formula  space group  system  theory  remark  calculated E$_g$ [eV]  observed
rhombohedral Na$_2$FeRuSe$_6$  #148  -  HSE06  doubtful  0.00  -
orthorhombic Zn$_3$Hg$_2$S$_4$Te  #44  -  PBEsol  -  0.00  -
MoSi2-type Cr$_2$Al  -  uniaxial strain ε = -1% along [100]  HSE06  -  0.00  -
monoclinic CuGeF$_4$  #15  at the lattice parameters of MnGeF$_4$  PBEsol  doubtful: the gap is so narrow that the bands may be crossed or inverted  0.02  -
hexagonal NpCl$_3$ (neptunium trichloride)  #176  uniaxial strain ε = +0.5% along [0001]  HSE06  -  3.11  -
monoclinic CaTiGe$_2$O$_7$  #5  -  HSE06  -  4.99  -
trigonal Zn$_5$HgSe$_3$Te$_3$  #156  pressure: 1.5 GPa  HSE06  -  1.29  -
monoclinic CuGaTe$_2$ (copper gallium telluride)  #6  +1.6% (001) biaxial strain, out-of-plane dimension fixed  rMS-RPBEl  doubtful: the gap is so narrow that the bands may be crossed or inverted  0.08  unstrained CuGaTe2 (I-42d): band gap 1.2 eV